First-principles data

DFT-HSE06 run on CaGd₂BeAl₂Si₂O₁₂ [I4₁/acd, No. 142] finished: theoretical band gap = 5.34 eV
HSE06+D3 run on Y₂NiBi₂ [R3m, No. 160] finished: density = 8.84 g/cm³, energy above competing phases = 19 meV/atom
HSE06+D3 run on KMg2BiTe [Pnnm] finished: volume = 31.4 Å³ per atom
DFT-r2SCAN run on Ni₃CoTe₈ [Pmma, No. 51] finished: energy of formation = -0.20 eV per atom
HSE06+MBD-FI (on r²SCAN+rVV10's structures) run on PbSbTeSeI [P321, No. 150], scheme: MBD-FI, parts: layers finished: exfoliation energy in HSE06+MBD-FI = 9.0 meV/Å²
DFT-r2SCAN run on Hf₁₀AuC₈S₃ [C2/m, No. 12] finished: volume = 14.6 Å³ per atom
r²SCAN+rVV10 run on Ge₂SiO₆ [Pnma, No. 62] finished: density = 5.26 g/cm³, energy above competing phases = 124 meV/atom, cohesive energy = 5.47 eV/atom
DFT-r2SCAN run on In₄TiRu(BO₃)₆ [P1̄, No. 2] finished: energy of formation = -2.28 eV per atom
r²SCAN+rVV10 run on Cu2BeSiTe4 [I-4], (100) surface finished: surface energy = 0.79 J/m²
r²SCAN+rVV10 run on Cs4AsF3 [Cmcm] finished: net moment = 0.00 μB per atom
r²SCAN+rVV10 run on Ca₂BeAs₂ [Ibam, No. 72] finished: shear modulus = 39 GPa, Young's modulus = 97 GPa
DFT-r2SCAN run on NaPt₈ [C2/m, No. 12] finished: volume = 15.3 Å³ per atom
DFT-r2SCAN run on Ag2Ge2O7 [C2/c] finished: density = 5.07 g/cm³, energy above competing phases = 178 meV/atom, cohesive energy = 3.91 eV/atom
DFT-HSE06 run on NdAc₃Fe₂Ga₂O₁₂ [R32, No. 155] finished: density = 8.61 g/cm³, energy above competing phases = 24 meV/atom
DFT-PBEsol run on theta-copper dialuminide finished: bulk modulus = 110 GPa [measured: bulk modulus 113.4 GPa (4.2 K, ultrasonic pulse-echo)]
r²SCAN+U run on Ni₁₆AlSi₇O₃₂ [Cm, No. 8] finished: energy of formation = -2.02 eV per atom
DFT-r2SCAN run on LiNiSn [P6₃/mmc, No. 194], (101̄2) facet, spin-paired calculation finished: surface energy = 0.88 J/m²
DFT-r2SCAN run on Mn₄GaB₄ [Immm, No. 71], (010) facet finished: work function = 4.76 eV
DFT-r2SCAN run on nickel(II) telluride [Cmcm, No. 63] finished: energy of formation = -0.12 eV per atom [measured: NiTe (NiAs type, P63/mmc): formation enthalpy -8.52 kcal/mol (298 K)]
DFT-r2SCAN run on Zr₂O₂Te [P3̄m1, No. 164] finished: density = 6.84 g/cm³, energy above competing phases = 294 meV/atom, cohesive energy = 6.23 eV/atom, states at Fermi level = 0.52 per eV per atom
r²SCAN+rVV10 run on Be₂₄Hf₂₃Zr₂Te₂₄ [Pmm2, No. 25] finished: density = 8.29 g/cm³, energy above competing phases = 35 meV/atom, cohesive energy = 5.00 eV/atom, states at Fermi level = 0.28 per eV per atom
DFT-r2SCAN run on Nb2CuZn2Al [Cmcm] finished: energy of formation = -0.29 eV per atom
r²SCAN+rVV10 run on HgAl₂SiAs₄ [I4̄2m, No. 121] finished: volume = 23.1 Å³ per atom
DFT-r2SCAN run on titanium trialuminide [R3̄m, No. 166], (101̄4) facet finished: surface energy = 1.10 J/m²